DFT results

Q: What does HSE give for monoclinic HgPb₂S₃ (C2/m)?
A: The lattice parameter a is 12.49 Å, the b lattice parameter is 6.051 Å, the c-axis lattice parameter is 4.248 Å, the density ρ is 7.569 g cm⁻³, the average nearest-neighbor distance is 2.578 Å and the β angle of the conventional unit cell is 103.6 degrees.

Q: What does r²SCAN give for a neutral Nb interstitial in Nb3C2 (R-3c) (40-atom cell, C-rich)?
A: The E_form is 7.19 eV.

Task: estimate the optB88-vdW result for an Ag-on-Rh substitution (Ag_Rh) (site 4 of 5) in trigonal Co₇Rh₅ (P3m1) (20% Ag doping).
Answer: N(E) within ~0.4 eV of E_F 1.216 states/eV per atom, spin polarization near the Fermi level -15.90 %, net μ_spin per cell 12.75 μ_B and maximum atom-resolved spin moment 1.719 μ_B

Q: What does HISS give for the hexagonal Al₃AuLa₃Si₂ (101̄0) surface (P6̄2m) (6.2 Å slab) (remark: doubtful: it includes the strain energy of another functional's geometry)?
A: The surface energy γ is 0.98 J m⁻².

Task: estimate the r2SCAN-L result for fluorite-type Sn₂Pt.
Answer: volume 23.3 Å3/atom
Experimentally, it has a volume of 22.25 Å³/atom (diffraction).

Q: What does r²SCAN give for the (001) surface of Ni4ZnO5 (Immm) (7.3 Å film) (remark: not the ground state)?
A: The net magnetization is 0.78 Bohr magnetons per atom.

Task: estimate the r2SCAN+rVV10 result for the monoclinic MnTiO₄ (0 0 1) surface (P2/c) (7.3 Å slab) (remark: not the ground state).
Answer: net magnetization 0.50 Bohr magnetons per atom

Task: estimate the r2SCAN-L result for hexagonal VWTa₂S₈ (P6̄m2) (remark: doubtful).
Answer: N(E) within ~0.4 eV of E_F 0.374 states/eV per atom

Q: What does GGA-PBEsol give for a neutral vacancy on the Te sublattice (V_Te) (site 3 of 4) in trigonal Cd₃MgSe₂Te₂ (P3m1) (48-atom cell, chemical potentials of the pure elements)?
A: The E_form is 3.10 eV.

Task: estimate the r2SCAN+rVV10 result for the orthorhombic SnVS₄ (1 1 0) surface (Imma) (4.9 Å slab).
Answer: vacuum work function 5.52 eV

Q: What does GAM give for Cu substituting for Ag (12-fold site) in YAg8Al4 (C2/m) (1 in 16)?
A: The N(E) within ~0.4 eV of E_F is 0.322 states/eV per atom.

Q: What does HSE06+D3(BJ) give for an I-on-Se substitution (I_Se) in trigonal MoWS₃Se (P3̄m1) (1 in every 6 substituted)?
A: The calculated E_LUMO − E_HOMO is 0.000 eV.